{"compound": "GaGeTe", "space_group": "R-3m", "system": "temperature: 600, doping: 20", "method": "DFT (PBEsol)", "computed bandgap including spin-orbit coupling (negative if the bands overlap) [eV]": 0.04}
{"compound": "Sr4Cl5F3", "space_group": "Pm", "method": "hybrid DFT (HSE06)", "computed min. direct gap [eV]": 6.90}
{"compound": "LiCuAl2", "space_group": "P-3m1", "method": "DFT (r2SCAN)", "enthalpy of formation [eV/atom]": -0.25}
{"compound": "YBF", "space_group": "R-3m", "method": "r²SCAN+rVV10, from the optical spectrum", "Drude plasma frequency [eV]": 1.93}
{"compound": "MgF2", "space_group": "P-31m", "method": "r²SCAN, harmonic", "r2SCAN wavenumber of the lowest Γ-point optical phonon (negative when imaginary) [1/cm]": 164, "highest Γ-point phonon frequency without LO-TO splitting (r2SCAN) [1/cm]": 475, "lowest phonon frequency at cell-doubling wave vectors from r2SCAN (negative values denote imaginary modes) [1/cm]": 118, "r²SCAN minimum phonon frequency (negative if imaginary, otherwise set to 0) [1/cm]": 0, "maximum phonon energy ħω_max (r²SCAN) [1/cm]": 622, "⟨ωph⟩ (r2SCAN) [1/cm]": 327, "measured": "MgF2 (rutile, P42/mnm): highest zone-centre phonon 511.2 cm⁻¹ (single crystal, 300 K, Raman spectroscopy)"}
{"compound": "Li2PdH2", "space_group": "I4/mmm", "method": "DFT (r2SCAN)", "volume per atom [A^3/atom]": 9.8}
{"compound": "Ba7Be2O6Te3", "space_group": "R-3m", "system": "gap: HSE06, wavelength: 589, thickness: 500", "method": "r²SCAN with spin-orbit coupling, by independent particles and with the shift to HSE06's gap, at long wavelengths", "independent-particle refractive index with SOC in the long-wavelength limit": 2.06, "independent-particle birefringence in the long-wavelength limit including SOC": 0.030}
{"compound": "YRu3Si2", "space_group": "P6/mmm", "method": "r²SCAN, from the Fermi surface", "mean free-carrier plasma frequency ωpl [eV]": 5.22}